{"formula": "In2Al3P4Sb", "sg": "Cm", "case": "(010) surface, 6.1 Å film", "xc": "HSE06", "theoretical direct band gap [eV]": 1.226}
{"formula": "InGeBr3", "sg": "R-3, no. 148", "xc": "HSE06", "theoretical direct band gap [eV]": 2.200, "hole effective mass (harmonic mean over directions) [m₀]": 0.423}
{"formula": "Al2NP", "sg": "R3m, no. 160", "case": "(11-20) facet, 6.9 Å film", "xc": "HSE06", "theoretical direct band gap [eV]": 2.241}
{"formula": "Cd6SSe4Te", "sg": "C2, no. 5", "case": "(100) facet, 19.4 Å film", "xc": "SCAN+rVV10", "theoretical direct band gap [eV]": 1.277}
{"formula": "Ba2AuP", "sg": "R3m", "xc": "HISS+SOC", "theoretical direct band gap [eV]": 1.448}
{"formula": "MgPbSSe", "sg": "P-6m2, no. 187", "case": "(11-20) facet, 10.0 Å film", "xc": "HSE06", "theoretical direct band gap [eV]": 1.698}
{"formula": "Sr2NF", "case": "(001)-oriented slab, about 13 Å thick, with H for the outermost F", "xc": "HISS+SOC", "theoretical direct band gap [eV]": 2.170}
{"formula": "chalcopyrite ZnGeN2", "case": "(110) facet, 4.8 Å film", "xc": "HSE06", "theoretical direct band gap [eV]": 2.619, "measured": "bulk ZnGeN2 (Pna21): band gap 3.2 eV (powder, diffuse reflectance at room temperature)"}
{"formula": "rock-salt SrS", "sg": "Fm-3m", "case": "(110) surface, 6.3 Å film", "xc": "PBEsol", "theoretical direct band gap [eV]": 1.372, "measured": "bulk SrS (NaCl structure, Fm-3m): smallest direct gap 4.83 eV (2 K, at X)"}
{"formula": "LiCaGaF6", "sg": "P312", "xc": "sX-LDA", "theoretical direct band gap [eV]": 9.274}
{"formula": "Cu2GeS3", "sg": "Imm2", "case": "(100) surface, 9.4 Å film", "xc": "HSE06", "theoretical direct band gap [eV]": 1.018, "measured": "bulk Cu2GeS3 (Cc): band gap 1.65 eV (powder, 295 K, quantum-efficiency edge)"}
{"formula": "SnGeBi2Se5", "sg": "Cm", "case": "(010) surface, 11.6 Å film", "xc": "SCAN+rVV10", "theoretical direct band gap [eV]": 1.129}